First-principles data

At the r²SCAN+rVV10 level, LuRhIr₂B₂ (space group Cmmm, no. 65) shows an E_f of -0.75 eV per atom.
In the lab, LiReO4 (P-1) shows a volume of 14.47 Å³/atom (diffraction). According to r²SCAN+rVV10, LiReO4 (space group P2/c) has an atomic volume of 10.7 Å³ per atom.
At the DFT-r2SCAN level, InTa₂S₄ (space group Pmm2, no. 25) shows an atomic volume of 22.1 Å³ per atom.
Measurements on RbNbO3 (Amm2) find a static permittivity of 76 (powder, 200 K, dielectric measurement). According to DFT-HSE06, rubidium niobate (space group R3m, no. 160) has an ε_s of 16.6.